| Formula | Symmetry | Case | measured | Method | Remark | Result |
|---|---|---|---|---|---|---|
| CuBiS2 | Amm2, No. 38 | - | CuBiS2 (emplectite, Pnma): density 6.38 g/cm³ (298 K, specific gravity) | PBEsol | - | unit-cell edge length a 3.568 angstrom; lattice parameter b 3.588 angstrom; lattice parameter c 12.23 angstrom; crystallographic density Dx 7.143 g/cm³; average nearest-neighbor distance 2.486 angstrom |
| NaH2PO3Te | Cm | - | - | PBEsol | - | crystallographic density Dx 3.198 g/cm³; average nearest-neighbor distance 1.527 angstrom; unit-cell edge length a 6.372 angstrom; lattice parameter b 6.461 angstrom; lattice parameter c 6.544 angstrom; β angle of the conventional unit cell 116.8 ° |
| K4CdP2 | R-3m | - | - | PBEsol | - | reciprocal of the direction-averaged inverse hole effective mass 2.226 mₑ |
| NaLiS2 | P3m1, No. 156 | (0001) biaxial strain, ε = +0.5% | - | PBEsol+D3 | - | V/N 18.6 A^3/atom |
| α-iron | - | - | ordered moment 2.2 μB (for Fe, neutron scattering) | rVV10 | - | density of states within about 0.2 eV of the Fermi energy 0.999 states/eV per atom; ⟨vF⟩ 3.949 10⁵ m/s; spin polarization ratio near the Fermi energy 45.83 %; largest single-site spin moment (m_max) 2.122 μ_B |
| bismuth sulfide | R-3m, No. 166 | - | Bi2S3 (Pnma): formation enthalpy -143.1 kJ/mol (298 K, tabulated standard enthalpy of formation) | LDA | doubtful: it includes the strain energy of another functional's geometry | heat of formation 0.00 eV per atom |
| Sn2GeSi5 | Pm, No. 6 | - | - | optB86b-vdW | doubtful: it includes the strain energy of another functional's geometry | heat of formation 0.10 eV per atom |
| PbSnSSe | Pmm2 | -2.25% biaxial strain in the (001) plane | - | r2SCAN | - | elastic strain energy 8.817 meV per atom; mean in-plane normal stress in the tension-positive convention -2.241 GPa |
| Co3Bi2Te2 | C2/m, No. 12 | - | - | PBE | - | crystallographic density Dx 8.764 g/cm³; average nearest-neighbor distance 2.518 angstrom; unit-cell edge length a 11.01 angstrom; lattice parameter b 8.280 angstrom; lattice parameter c 8.943 angstrom; β angle of the conventional unit cell 127.8 ° |
| HfReS3Se | P3m1 | - | - | LDA | - | density of states within about 0.2 eV of the Fermi energy 0.467 states/eV per atom |
| Cu2GaAlO4 | P-3m1, No. 164 | (0001) biaxial strain, ε = +1% | - | r2SCAN | - | V/N 10.6 A^3/atom |
| Ti2NbN3 | I4/mmm, No. 139 | - | - | PBEsol | - | density of states within about 0.2 eV of the Fermi energy 0.420 states/eV per atom |
| In2Ga2Al3As7 | I-4m2, No. 119 | - | - | PBEsol | - | V/N 24.3 A^3/atom |
| Mn5Co3N2 | Pmm2, No. 25 | [010]–[100] shear strain: +3.6% | - | LDA | doubtful | average nearest-neighbor distance 1.958 angstrom; distance from nitrogen to the closest atom in its first coordination shell 1.810 angstrom; longest center-to-vertex distance in the N coordination polyhedron 1.851 angstrom |
| half-Heusler HfPtGe | F-43m | - | - | PBE | - | unit-cell edge length a 6.171 angstrom; crystallographic density Dx 12.61 g/cm³; average nearest-neighbor distance 2.672 angstrom |
| WMoAl10 | P312 | +2% biaxial strain in the (0001) plane | - | PET-OMAD-S (machine-learned potential) | - | elastic strain energy 9.194 meV per atom; mean in-plane normal stress in the tension-positive convention 4.631 GPa |
| Mo4S6SeTe | Pm, No. 6 | P = 2 GPa | - | GLLB-SC | - | calculated lowest direct band-gap energy E_dir 1.295 eV |
| AuCu3-type YTl3 | Pm-3m, No. 221 | - | - | PBE | doubtful | ⟨vF⟩ 7.334 10⁵ m/s |
| KAlTe2 | P3m1 | - | - | SevenNet-0 (machine-learned potential) | - | elastic constant C44 1.12 GPa; Poisson's ratio (Hill) 0.396 |
| Li4NCl | R-3m, No. 166 | - | - | PET-OMat-S (machine-learned potential) | - | heat of formation -0.95 eV per atom |
| LaCoPS | P4/nmm, No. 129 | - | - | PBEsol | - | crystallographic density Dx 6.171 g/cm³; average nearest-neighbor distance 2.526 angstrom; unit-cell edge length a 3.818 angstrom; lattice parameter c 9.633 angstrom; avg. NN distance at the Co site (4 neighbors) 2.233 angstrom |
| HZO | P-4m2, No. 115 | - | - | AM05 | - | wavenumber of the lowest-lying optical phonon at the Brillouin zone centre (negative if imaginary) 87.54 cm-1 |
| HfSi5N8 | Pm, No. 6 | - | - | PBE | - | crystallographic density Dx 4.389 g/cm³; average nearest-neighbor distance 1.761 angstrom; unit-cell edge length a 7.831 angstrom; lattice parameter b 3.005 angstrom; lattice parameter c 7.873 angstrom; β angle of the conventional unit cell 118.4 ° |
| Ba2Zr6BCl17 | I4/m, No. 87 | P = 1.5 GPa | - | PBE0@PBE | - | calculated E_gap 2.39 eV |